1. RbSc5Te8 (rubidium scandium telluride) (space group C2/m, No. 12): r2SCAN0 calculated smallest valence-to-conduction band gap at the same k-point 2.179 eV
2. Mo2Si (molybdenum silicide) (space group P-31m, No. 162): r2SCAN D_calc 6.903 g/cm^3, ⟨dNN⟩ 2.409 angstrom, a-axis length 5.869 angstrom, cell length c 5.322 angstrom, mean distance d_avg of the 6 nearest atoms from the Si site 2.474 angstrom
3. CSe2 (space group P42/mnm, No. 136), P = 3 GPa: HSE06 calculated smallest valence-to-conduction band gap at the same k-point 2.260 eV
4. Pd5Ge (palladium germanide) (space group C2/m, No. 12): PBEsol+DMFT largest persistent d-electron local moment in the paramagnet 0.023 Bohr magnetons, maximum short-time (τ = 0) d-shell moment 0.691 Bohr magnetons, quasiparticle mass renormalisation 1.060
5. In4SbSe3 (space group I4/mmm, No. 139): r2SCAN a-axis length 5.926 angstrom, cell length c 11.77 angstrom, D_calc 6.572 g/cm^3, ⟨dNN⟩ 2.927 angstrom, distance from selenium to the closest atom in its first coordination shell 2.893 angstrom, maximum first-shell bond length around selenium 2.963 angstrom
6. ordered PbS0.2Se0.8 (space group I4/m, No. 87): HSE06 calculated bandgap energy 0.69 eV
7. CoNi5 intermetallic (space group Cmmm, No. 65): MACE-MPA-0 (machine-learned potential) lowest zone-center optical phonon frequency (negative if imaginary) 172.9 cm-1
8. ordered LaP0.8Sb0.2 (space group C2/m, No. 12), (001)-plane biaxial strain: +1%, cell clamped out of plane: PET-OMat-S (machine-learned potential) elastic strain energy 2.814 meV per atom, average in-plane normal stress (+ tensile, − compressive) 1.518 GPa
9. HfTi5Ga2O2 (hafnium titanium gallium oxide) (space group Amm2, No. 38): vdW-DF-cx (remark: doubtful: it includes the strain energy of another functional's geometry) enthalpy of formation -1.45 eV per atom
10. MgSn2I6 (magnesium tin iodide) (space group C2/m, No. 12): GLLB-SC directional harmonic mean hole mass ⟨1/mh*⟩⁻¹ 1.106 mₑ
11. Sr3Zr2Se7 (strontium zirconium selenide) (space group I4/mmm, No. 139): GAM (remark: doubtful: the gap is so narrow that the bands may be crossed or inverted) calculated bandgap energy 0.10 eV
12. hcp Ar (space group P63/mmc, No. 194): HSE06+BSE electron–hole binding energy of the lowest direct excitonic state 2.472 eV, lowest bright exciton energy 7.727 eV, BSE refractive index at 589 nm 1.397 [experimental value: Ar (solid, Fm-3m): exciton binding energy 2.1 eV (single crystal, n=1 Frenkel exciton), refractive index 1.29 (20 K)]
13. Ca3Ti2O7 (calcium titanium oxide) (space group Imm2, No. 44): r2SCAN-L calculated smallest valence-to-conduction band gap at the same k-point 2.924 eV [experimental value: Ca3Ti2O7 (Cmc21): band gap 3.94 eV (single crystal, 300 K, optical absorption)]
14. Sn2GeSi5 (space group Ima2): PET-MAD-S 1.6 (machine-learned potential) Hill shear modulus 38.55 GPa, Young's modulus (Voigt–Reuss–Hill average) 97.59 GPa, Γ-point frequency of the computational cell's topmost phonon branch 441.6 cm-1, total-energy difference E − E(ordered Amm2) 7.211 meV per atom, νH 0.266, theoretical Vickers hardness (Hv, empirical model) 5.821 GPa
15. RuIn3 intermetallic (space group P42/mnm, No. 136), (110)-plane biaxial strain: +1.5%, cell clamped out of plane: PET-MAD-S 1.6+D3(BJ) (machine-learned potential) elastic strain energy 6.963 meV per atom, average in-plane normal stress (+ tensile, − compressive) 3.269 GPa
16. RbGaHf2O6 (rubidium gallium hafnium oxide) (space group P4/mmm, No. 123), biaxial ε∥ = +1.5%, (110) plane: r2SCAN (remark: doubtful) directional harmonic mean hole mass ⟨1/mh*⟩⁻¹ 1.881 mₑ
17. ZrSi2O6 (space group C2, No. 5): PBE0 calculated bandgap energy 7.72 eV
18. Mn2FeSi (space group I4/mmm): vdW-DF (remark: doubtful) density of states within about 0.2 eV of the Fermi energy 0.793 states/eV per atom, spin polarisation in the vicinity of the Fermi level 90.77 %, maximum spin magnetic moment on a single atom 2.284 Bohr magnetons
19. RuCo3Ni2 intermetallic (space group Amm2, No. 38): PET-OMat-S (machine-learned potential) enthalpy of formation 0.08 eV per atom
20. TaMoCo intermetallic (space group P3m1, No. 156): PBEsol enthalpy of formation 0.27 eV per atom
21. NaHgN3O6 (space group R3): PBEsol V/N 14.7 Å^3/atom
22. HfTiPd2Ge4 (hafnium titanium palladium germanide) (space group P4mm, No. 99), at the lattice parameters of HfTiNi2Ge4: PBEsol bulk elastic modulus 190 GPa
23. TaNbAu8Ag2 intermetallic (space group P4/mmm, No. 123), +0.75% uniaxial deformation along [001]: PBEsol (remark: doubtful) elastic strain energy 0.142 meV per atom
24. ordered WS1.5Se0.5 (space group Cm, No. 8), biaxial ε∥ = +2.4%, (100) plane: GFN1-xTB (tight binding) (remark: doubtful: it relaxed to a cell whose proportions differ from the given one's by over 8%) V/N 18.0 Å^3/atom